Calculated properties

r2SCAN run on Cu2Si3 [P-3m1, No. 164] finished: calculated band gap = 0.00 eV
r2SCAN+D3(BJ) run on C4H8N10O8 [P-1, No. 2], at 4.5 GPa finished: average volume per atom = 8.2 A^3/atom; vs measured: C4H8N10O8 (P-1) at ambient pressure: volume = 9.79 Å³/atom (296 K, diffraction)